Calculated properties

- Ti3VO8 in Cm, monoclinic, -0.5% biaxial strain in the (001) plane: PBE volume 11.5 Å³/atom
- YPb2TaO6 in Amm2, orthorhombic, +4.5% uniaxial strain along [010]: PET-OMAD-S (machine-learned potential) volume 15.7 Å³/atom
- TaAs in P63/mmc, hexagonal: PBE volume 17.5 Å³/atom
- GeSi2O6 in C2, +1.6% uniaxial strain along [100]: rigid-ion Morse (force field) volume 13.9 Å³/atom
- Li2PdH4 in I4/mmm: PET-OMAD-S (machine-learned potential) volume 9.0 Å³/atom
- B2 AuZn in Pm-3m: SevenNet-l3i5 (machine-learned potential) volume 16.3 Å³/atom; vs measured: volume 16.23 Å³/atom (diffraction)
- CaFeOS in Cmc21, orthorhombic, -1% biaxial strain in the (001) plane: CHGNet 0.3.0 (machine-learned potential) (remark: doubtful: it relaxed to a cell whose proportions differ from the given one's by over 8%) volume 18.0 Å³/atom; vs measured: unstrained CaFeOS (P63mc): volume 17.29 Å³/atom (293 K, diffraction)
- WMo in R3: PBEsol volume 15.8 Å³/atom
- ZrSi2N4 in P21/m: PET-OMAD-S (machine-learned potential) volume 12.4 Å³/atom
- Ta6BSi2 in P-62m, hexagonal: SevenNet-l3i5 (machine-learned potential) volume 15.7 Å³/atom
- W4Mo3 in Fmm2, orthorhombic: PBEsol volume 15.6 Å³/atom
- Li2NbBiO6 in R3, rhombohedral: PBEsol volume 11.8 Å³/atom